DFT results

formula, symmetry, case, method, remark, result, experimental value
ZrTiS4, P-4m2, at 8 GPa, RPBE, -, computed E_g 0.2 eV, -
TiCoSi4, F222, at 20 GPa, DFT (PBEsol), -, electronic density of states near the Fermi level (within about 0.2 eV) 0.631 states/eV per atom, -
LiNbSO, Pmm2, -, DFT (PBE), -, ΔH_f -1.5 eV per atom, -
monoclinic Ti3GeO8, "Cm, monoclinic", +3% (100) biaxial strain, DFT (PBEsol), -, largest Ti–ligand distance in the first coordination shell 1.997 angstrom; lattice strain Δd/d_0 of the (100) planes -3.594 %, -
InGa2Sb3Te9, -, free-standing 2D crystal, DFT (LDA), doubtful, work function Φ 5.2 eV, -
tetragonal ordered Hf0.4Zr0.6O2, "I4/mmm, tetragonal", -, MACE-MPA-0 (machine-learned potential), -, elastic stiffness constant C44 44.11 GPa; ν (Hill average) 0.331; longitudinal wave velocity of the polycrystalline aggregate 6.768 km/s; aggregate shear-wave velocity V_S 3.401 km/s; Θ_D (elastic) 507.2 K, -
monoclinic HfTi5C3N3, "Cm, monoclinic", +2.4% (100) biaxial strain, GFN1-xTB (tight binding), -, ΔE vs. the undeformed cell 15.12 meV atom⁻¹; mean in-plane stress (negative in compression) 9.438 GPa, -
FeNi3, P4/mmm, -, DFT (PBE), -, net magnetic moment μ 1.1 μ_B/atom, "FeNi3 (Cu3Au type, Pm-3m): saturation moment per atom 1.2 μB (ordered, approximate)"
TaMoPt4Si6, Pm, -1.6% uniaxial strain along [001], DFT (PBE), -, lattice parameter along the a axis 5.543 angstrom; cell parameter along the b axis 3.580 angstrom; c-axis lattice parameter 9.143 angstrom; calculated density 11.22 g/cm^3; average nearest-neighbour interatomic distance 2.458 angstrom; shortest Ta–neighbor distance in the first coordination shell 2.581 angstrom, -
rhombohedral HfTaCSi, "R3m, rhombohedral", -, MACE-MPA-0 (machine-learned potential), -, ΔH_f -0.6 eV per atom, -
B2PN, -, "free-standing 2D crystal, uniaxially strained by -1.6% along a shortest lattice vector", LAK, doubtful: the differences between the cells may be largely numerical noise or rounding, m_e* 0.41 m_0, -
tetragonal ordered GaP0.5Sb0.5, "P-4m2, tetragonal", +2% (001) biaxial strain, HSEsol, -, computed E_g 0.8 eV, -
orthorhombic HfZr3Ti2N6, "Amm2, orthorhombic", +1.5% (001) biaxial strain, MACE-MPA-0 (machine-learned potential), -, ΔE vs. the undeformed cell 8.205 meV atom⁻¹; mean in-plane stress (negative in compression) 7.421 GPa, -
rhombohedral TiNb, "R-3m, rhombohedral", -, DFT (PBE), doubtful: it includes the strain energy of another functional's geometry, ΔE relative to the Cmmm configuration 11.79 meV atom⁻¹, -
cubic TiN, "Fm-3m, cubic", lattice fixed to that of ScN, DFT (PBEsol), -, elastic stiffness constant C44 138.5 GPa; ν (Hill average) 0.153; longitudinal wave velocity of the polycrystalline aggregate 7.750 km/s; aggregate shear-wave velocity V_S 4.959 km/s; Θ_D (elastic) 726.5 K, "unstrained TiN (B1, Fm-3m): Debye temperature 636 K (calorimetric, computed per mole of metal atoms, not per mole of all atoms, low-temperature specific heat); unstrained TiN (Fm-3m): Poisson's ratio 0.25, longitudinal speed of sound 9.4 km/s (Brillouin scattering), transverse speed of sound 5.72 km/s (Brillouin scattering); unstrained TiN (cubic, Fm-3m): C44 163 GPa"
rock-salt RbCl, Fm-3m, at 0.5 GPa, DFT (r2SCAN), -, volume per atom 35 Å^3/atom, RbCl (Fm-3m) at ambient pressure: volume 35.63 Å³/atom (diffraction)